* Ca3MnN3 (space group Cmcm), (001) surface, ending in Ca3MnN3 over Ca3MnN3, from the bulk band edges: HSE06 hybrid DFT ionization potential 4.01 eV
* ZnGeAsP (space group #24), (011) slab, outermost layer half a plane of As, subsurface Zn, from the bulk band edges: HSE06 hybrid DFT ionization potential 4.88 eV
* MgGa2TeSe3 (space group #1), (001) slab, outermost layer half a plane of Ga, subsurface Te, from the bulk band edges: HSE06 hybrid DFT ionization potential 5.93 eV
* Mg3PdO2(BO3)2 (space group #12), (111) slab, outermost layer O, subsurface half a plane of Mg2B2, 2 O, O and MgPd, from the bulk band edges: HSE06 hybrid DFT ionization potential 7.82 eV
* Ba2Ca2Bi2O (space group #139), (001) slab, outermost layer Ba, subsurface Bi, from the bulk band edges: r2SCAN+rVV10 ionization potential 2.84 eV
* Sr2CuO3 (space group Immm), (101) surface, ending in Sr over O, from the bulk band edges: HSE06 hybrid DFT (remark: The ionisation energy lies outside the usual range, so it may be wrong) ionization potential 2.63 eV
* ZnSiO3 (space group Ibam), (100) surface, ending in half a plane of Zn over 2 O, from the bulk band edges: HSE06 hybrid DFT ionization potential 7.74 eV
* BaSr3Bi2O (space group #107), (107) slab, outermost layer Bi, subsurface Sr (out of SrO) and Sr, from the bulk band edges: HSE06 hybrid DFT ionization potential 4.20 eV
* Hf2Pd2InBi (space group #122), (001) slab, outermost layer half a plane of Pd, subsurface Hf2InBi, from the bulk band edges: r2SCAN meta-GGA ionization potential 4.15 eV
* AlGeP (space group P3m1), (11-20) surface, ending in AlGeP over AlGeP, from the bulk band edges: r2SCAN meta-GGA ionization potential 4.99 eV
* YTaO4 (space group #14), (001) slab, outermost layer O, subsurface O and YTa, from the bulk band edges: r2SCAN meta-GGA ionization potential 6.61 eV
* CaMgGe2O6 (space group #15), (010) slab, outermost layer MgO2, subsurface CaO2, from the bulk band edges: r2SCAN meta-GGA ionization potential 6.67 eV
* Sr3ZnNb2O9 (space group #164), (11-21) slab, outermost layer O (out of NbO2), subsurface SrO, NbO (out of NbO2) and SrO, from the bulk band edges: HSE06 hybrid DFT ionization potential 6.19 eV
* orthorhombic CsPbBr3 (space group Pnma), (100) surface, ending in Br over Cs, from the bulk band edges: r2SCAN+rVV10 ionization potential 6.34 eV [expt.: CsPbBr3 (orthorhombic perovskite, Pnma): ionisation energy = 5.61 eV (film, UPS)]
* Gd2Zn(SO4)2(TeO3)2 (space group P-1), (010) surface, ending in O over O and OTe, from the bulk band edges: HSE06 hybrid DFT ionization potential 8.39 eV
* Tm2(C2O4)3·6H2O (space group #2), (-121) slab, outermost layer TmC2O6H5, subsurface CO3H, from the bulk band edges: HSE06 hybrid DFT (remark: 4f levels left out) ionization potential 8.31 eV